PET-OMAD-S (machine-learned potential) run on VTiCN in R3m finished: volume = 9 Å3/atom
PBEsol run on Ga4NP2As in P3m1 finished: volume = 18 Å3/atom
GFN1-xTB (tight binding) run on Si2CN4 in Aea2 finished: volume = 14 Å3/atom
PET-OMAD-S (machine-learned potential) run on Ba2Ag3Se2Te2 in I4/mmm finished: volume = 29 Å3/atom
r²SCAN run on La2AsPO8 in I-4, +2% uniaxial strain along [100] finished: volume = 13 Å3/atom
PBEsol run on Ga2GeO5 in C2/c finished: volume = 11 Å3/atom
r²SCAN run on Ca2Rh3Zn in R-3m, +2% uniaxial strain along [0001] finished: volume = 18 Å3/atom
Stillinger-Weber (force field) run on CdHgSSe in P3m1 finished: volume = 26 Å3/atom
PBEsol run on thallium monotelluride (TlTe) in I4/mcm finished: volume = 31 Å3/atom; vs experiment: TlTe (P42/nmc): volume 31.97 Å³/atom (diffraction)
HSE06 run on Hf3Ge2 in P4/mbm, at 10 GPa finished: volume = 18 Å3/atom
BEEF-vdW run on Na2LiAu3C6 in R32 finished: volume = 20 Å3/atom
PET-OMat-S+D3(BJ) (machine-learned potential) run on LaAlSiO in P63mc, at 7.5 GPa finished: volume = 18 Å3/atom
PET-OMat-S (machine-learned potential) run on silver antimony diselenide (AgSbSe2) in R-3m finished: volume = 24 Å3/atom
PET-OMat-S (machine-learned potential) run on Mo2Co5Rh in Amm2, +1% biaxial strain in the (010) plane finished: volume = 12 Å3/atom
LDA run on WMn2Zn in P4/mmm finished: volume = 12 Å3/atom
r²SCAN run on Ca2Al3GaSe8 in Pm finished: volume = 25 Å3/atom